Calculated properties

| compound | symmetry | case | method | remark | result | expt. |
|---|---|---|---|---|---|---|
| MoTi₃Si₃Ge | Pm | - | r²SCAN | - | average volume per atom 14.8 Å3/atom | - |
| KCsTeCl₆ | F4̄3m | -1% uniaxial strain along [110] | HSE06@PBE | - | calculated minimum direct energy gap 3.650 eV | - |
| moly disulfide (MoS₂) | - | free-standing 2D crystal, +0.75% uniaxial strain along a shortest lattice vector | PET-OMat-S (machine-learned potential) | without LO-TO splitting | highest Γ-point phonon frequency 459 1/cm | - |
| CoFe₄ | Fmmm | -1% biaxial strain in the (001) plane | PBEsol | doubtful | electronic density of states near the Fermi level (within about 0.2 eV) 0.867 states/eV per atom | - |
| PdNi | Pmmn | spins alternating (110) planes | LDA | doubtful | electronic density of states near the Fermi level (within about 0.4 eV) 1.862 states/eV per atom | - |
| TiPbSe₃ | Amm2 | - | MS2 | - | calculated minimum direct energy gap 0.838 eV | - |
| In₃AlSbP₃ | R3m | - | MACE-MPA-0 (machine-learned potential) | without LO-TO splitting | highest Γ-point phonon frequency 363 1/cm | - |
| ordered Mg₀.₁₂₅Zn₀.₈₇₅Te | Pm | - | SevenNet-l3i5 (machine-learned potential) | - | E_form -0.52 eV atom⁻¹ | - |
| TiGd₃C | Pm3̄m | - | PBE | - | electronic density of states near the Fermi level (within about 0.2 eV) 1.118 states/eV per atom; degree of spin polarisation around E_F 16.20 %; largest local spin magnetic moment μ_spin 6.982 Bohr magnetons | - |
| ZnCd₂Se₃ | I4/mmm | - | rev-vdW-DF2 | - | D_calc 6.653 g/cm³; nearest-neighbor distance averaged over all atoms 2.732 angstrom; cell parameter a 3.968 angstrom; lattice constant c 16.71 angstrom; mean Cd-site bond distance (CN = 6) 2.818 angstrom | - |
| Zn₂HgMgTe₄ | P4̄m2 | -2.25% uniaxial strain along [100] | HSE06 | - | calculated minimum direct energy gap 1.386 eV | - |
| SnHfCd₄O₈ | P2/m | - | PBE0@PBE | - | calculated band gap E_g 2.90 eV | - |
| Rh₅B₄ | P6₃/mmc | -1.2% biaxial strain in the (10-10) plane | PET-MAD-S 1.6 (machine-learned potential) | - | strain energy 2.922 meV/atom; ⟨σ_∥⟩ (tension positive) -3.657 GPa | - |
| ordered GaAs₀.₇₅P₀.₂₅ | P4̄3m | - | GFN1-xTB (tight binding) | - | Hill shear modulus 32.41 GPa; Young's modulus (Voigt–Reuss–Hill average) 82.52 GPa; C11 91.38 GPa; C12 45.27 GPa; C44 40.71 GPa; Poisson's ratio from the Hill-averaged bulk and shear moduli 0.273 | - |
| TaLaCa₂O₆ | I4/m | - | PBEsol | - | E_form -3.08 eV atom⁻¹ | - |
| AlGa₇P₃As₅ | Cm | -3% uniaxial strain along [001] | GFN1-xTB (tight binding) | - | average volume per atom 22.8 Å3/atom | - |
| GaBaBO₃F₂ | P6₃/m | - | SevenNet-l3i5+D3(BJ) (machine-learned potential) | - | average volume per atom 12.7 Å3/atom | volume 12.54 Å³/atom (diffraction) |
| ordered W₀.₅Mo₀.₅Te₂ | - | free-standing 2D crystal | HSE06 | - | conduction band minimum below the vacuum level 3.47 eV | - |
| T2-phase sodium metaniobate | - | +0.5% biaxial strain in the (100) plane | PBEsol | doubtful | hole effective mass (harmonic mean over directions) 1.643 m_0 | - |
| cadmium monosulfide (CdS) | P3₁21 | - | PET-OMAD-S (machine-learned potential) | - | ΔE relative to the ZB phase 87.95 meV/atom | - |
| SnSi2O6 | C2 | - | SevenNet-0 (machine-learned potential) | - | average volume per atom 15.0 Å3/atom | - |
| c-titanium disulphide | - | +0.75% biaxial strain in the (001) plane | PET-OMAD-S+D3(BJ) (machine-learned potential) | - | average volume per atom 17.5 Å3/atom | unstrained TiS2 (C2/m): volume 39.12 Å³/atom (diffraction) |
| Co₈WNbTi₂ | Pmm2 | - | SevenNet-l3i5 (machine-learned potential) | - | average volume per atom 12.3 Å3/atom | - |
| B2 CuTi | Pm-3m | - | HSE06 | - | largest local spin magnetic moment μ_spin 0.823 Bohr magnetons | - |
| Ni₄CoSi₁₀ | R3̄m | -2.25% uniaxial strain along [0001], other dimensions held | PBEsol | - | electronic density of states near the Fermi level (within about 0.4 eV) 0.222 states/eV per atom; strain energy 6.528 meV/atom; uniaxial stress (tension positive) -7.428 GPa | - |
| AsSbS₃ | - | free-standing 2D crystal | WC | doubtful | conduction band minimum below the vacuum level 4.91 eV | - |
| ordered MgS₀.₈Se₀.₂ | R3m | - | r²SCAN | doubtful: it includes the strain energy of another functional's geometry | E_form -1.61 eV atom⁻¹ | - |
| RuCuBaYO₅ | P4mm | +1.6% biaxial strain in the (001) plane, other dimensions held | PBEsol | doubtful | largest local spin magnetic moment μ_spin 0.463 Bohr magnetons | - |
| ordered Hg₀.₇₅Zn₀.₂₅Te | P4̄m2 | +2.4% biaxial strain in the (001) plane, other dimensions held | LDA | - | nearest-neighbor distance averaged over all atoms 2.773 angstrom; shortest Zn–neighbor distance in the first coordination shell 2.685 angstrom; longest Zn–neighbour distance in the first coordination sphere 2.685 angstrom | - |
| frankdicksonite (barium difluoride) | - | +1.6% uniaxial strain along [111] | GW (G₀W₀@PBE) | - | calculated minimum direct energy gap 9.576 eV | unstrained BaF2 (Fm-3m): smallest direct gap 11.0 eV (far-UV reflectance) |
| ordered MnS₀.₅Se₀.₅ | P3m1 | - | TPSS | not the ground state | magnetic moment 2.49 Bohr magnetons per atom | - |
| ordered Mg₀.₅Zn₀.₅O | Pmc2₁ | - | MACE-MPA-0 (machine-learned potential) | - | Hill shear modulus 43.33 GPa; Young's modulus (Voigt–Reuss–Hill average) 116.5 GPa | - |